DFT results

With SevenNet-0 (machine-learned potential), we obtain for La3YSc4O12 (Pm) a ΔHf of -3.57 eV atom⁻¹.
With PBE, we obtain for HfGeSi4N8 (Pm) (remark: doubtful: it includes the strain energy of another functional's geometry) a ΔHf of -0.95 eV atom⁻¹.
Calculations on Cd5HgS3Te3 (P3m1) with PBE yield a ΔHf of -0.42 eV atom⁻¹.
With LDA, we obtain for BiSbSeTe2 (R3m) (remark: doubtful: it includes the strain energy of another functional's geometry) a ΔHf of -0.25 eV atom⁻¹.
With PBE, we obtain for Ge3Si2C3 (P3m1) a ΔHf of 0.43 eV atom⁻¹.
In the lab, AgReO4 (I41/a) shows a formation enthalpy of -176 kcal/mol (298 K). Calculations on scheelite-type silver perrhenate with BLYP (remark: doubtful: it includes the strain energy of another functional's geometry) yield a ΔHf of -1.40 eV atom⁻¹.
With optB86b-vdW, we obtain for a 2D sheet of MoSeTe (P63mc) (1L) (remark: doubtful: it includes the strain energy of another functional's geometry) a ΔHf of -0.35 eV atom⁻¹.
Calculations on ordered Mg0.2Zn0.8S0.2Se0.8 (R3m) with PET-OMat-S (machine-learned potential) yield a ΔHf of -0.82 eV atom⁻¹.
With r2SCAN, we obtain for ordered Ba0.5Sr0.5Ti0.5Hf0.5O3 (I-4) (remark: doubtful: it includes the strain energy of another functional's geometry) a ΔHf of -3.59 eV atom⁻¹.
With PBEsol, we obtain for Ga2AlSb3 (Imm2) a ΔHf of -0.11 eV atom⁻¹.
Calculations on Ga2SeS (Pmn21) with rSCAN yield a ΔHf of -0.67 eV atom⁻¹.
Calculations on Ca3ZnF8 (Pm-3m) with rSCAN (remark: doubtful: it includes the strain energy of another functional's geometry) yield a ΔHf of -3.80 eV atom⁻¹.
In experiments on BiSCl (Pnma), the formation enthalpy is -208 kJ/mol (give or take 0.023, at 298 K, from decomposition pressures). With LDA, we obtain for demicheleite-(Cl) (bismuth sulfide chloride) (Pnma) (remark: doubtful: it includes the strain energy of another functional's geometry) a ΔHf of -0.81 eV atom⁻¹.
Calculations on ordered Ga0.5Al0.5As (Pmn21) with PBEsol yield a ΔHf of -0.37 eV atom⁻¹.
With PBE, we obtain for La4AgHgCu2Sb8 (I-42m) a ΔHf of -0.70 eV atom⁻¹.
Calculations on AlGa3TeSeS2 (P1) with PBEsol yield a ΔHf of -0.49 eV atom⁻¹.